KLiCu2Br4 (I222), under uniaxial strain of +1% in the [010] direction, other dimensions fixed by r2SCAN (remark: without LO-TO splitting) -> highest-frequency Γ mode without LO–TO splitting 301 1/cm
CoWF6 (R-3) by PBEsol (remark: doubtful) -> density ρ 5.418 g/cm³, a-axis length 5.218 Å, cell parameter along the c axis 13.91 Å, average distance from the Co site to its 6 nearest neighbors 2.029 Å
fluorite-type strontium chloride by PBEsol -> cell volume per atom 27.5 Å³/atom; vs lab value: volume 28.23 Å³/atom (diffraction)
NaGeP (P3m1) by PBEsol (remark: doubtful: two programs disagree under PBEsol) -> lowest zone-center optical phonon frequency (negative if imaginary) 115.1 1/cm